hexagonal NiSb, under uniaxial strain of +2% in the [0001] direction | LDA | average volume per atom 16 Å^3/atom; vs experimental value: unstrained NiSb (P63/mmc): volume = 17.22 Å³/atom (diffraction)
trigonal Be1 Cd2 S3 (#156) | PBEsol | average volume per atom 21 Å^3/atom
rhombohedral Cd5 S3 Se2 (#160), under uniaxial strain of -0.75% in the [0001] direction | PBEsol | average volume per atom 26 Å^3/atom
In3PSb2 (Imm2) | r2SCAN+D3(BJ) | average volume per atom 31 Å^3/atom
orthorhombic Si6 V1 W2 (#69) | SevenNet-l3i5 (machine-learned potential) | average volume per atom 13 Å^3/atom
rhombohedral O6 Si1 Sn1 Zn2 (#146), +1.6% isotropic strain within the (0001) plane | PET-OMAD-S (machine-learned potential) | average volume per atom 10 Å^3/atom
V4FeSi (P4/mcc) | PBE | average volume per atom 13 Å^3/atom
hexagonal C12 Hg1 Li1 (#191) | GFN1-xTB (tight binding) (remark: doubtful: it relaxed to a cell whose proportions differ from the given one's by over 8%) | average volume per atom 12 Å^3/atom
simple cubic Ge (Pm-3m) | GFN1-xTB (tight binding) | average volume per atom 20 Å^3/atom; vs experimental value: Ge (Fd-3m): volume = 22.64 Å³/atom (298 K, diffraction)
orthorhombic Ag2 In1 (#25), -1.2% isotropic strain within the (100) plane | PBE+D3 | average volume per atom 19 Å^3/atom
tetragonal Mg1 O2 Zn1 (#141), under uniaxial strain of +1% in the [100] direction | rigid-ion Morse (force field) | average volume per atom 9 Å^3/atom
trigonal Ga4 S2 Se1 Te1 (#156), -3.6% isotropic strain within the (0001) plane | PET-OMAD-S+D3(BJ) (machine-learned potential) | average volume per atom 21 Å^3/atom
orthorhombic Ba2 Fe4 S3 Se3 (#38) | SevenNet-l3i5 (machine-learned potential) | average volume per atom 22 Å^3/atom
Hf2Zr5N7 (C2/m), C2/m order with 48% unlike pairs | r²SCAN | average volume per atom 12 Å^3/atom
tetragonal BaFe2As2 (I4/mmm), -1.6% uniaxial strain along [001] | PBEsol | average volume per atom 19 Å^3/atom; vs experimental value: unstrained BaFe2As2 (I4/mmm): volume = 20.43 Å³/atom (293 K, diffraction)
cubic Cs2 I6 La1 Li1 (#225) | MACE-MPA-0+D3(BJ) (machine-learned potential) | average volume per atom 44 Å^3/atom
orthorhombic Mg1 Pd3 (#65) | MACE-MPA-0 (machine-learned potential) | average volume per atom 16 Å^3/atom
orthorhombic Mo1 N2 Ti3 (#44), under uniaxial strain of +3% in the [001] direction | r²SCAN | average volume per atom 13 Å^3/atom
Sm2NiAl6Ge4 (R-3m) | PBE | average volume per atom 20 Å^3/atom
monoclinic Co3 Ge2 Pt1 Si2 (#6), at a pressure of 6 GPa | PET-MAD-S 1.6 (machine-learned potential) | average volume per atom 13 Å^3/atom
TiPt3Al8 (C222) | EAM (force field) (remark: doubtful: it relaxed to a cell whose proportions differ from the given one's by over 8%) | average volume per atom 17 Å^3/atom
Pb2ZnCl6 (I4/mmm) | r2SCAN+rVV10 | average volume per atom 24 Å^3/atom
monoclinic Nb1 S2 Se2 W1 (#6), under uniaxial strain of +0.75% in the [010] direction | PBE+D3(BJ) | average volume per atom 19 Å^3/atom
Bi (P63/mmc) | LDA | average volume per atom 29 Å^3/atom; vs experimental value: Bi (R-3m): volume = 35.38 Å³/atom (diffraction)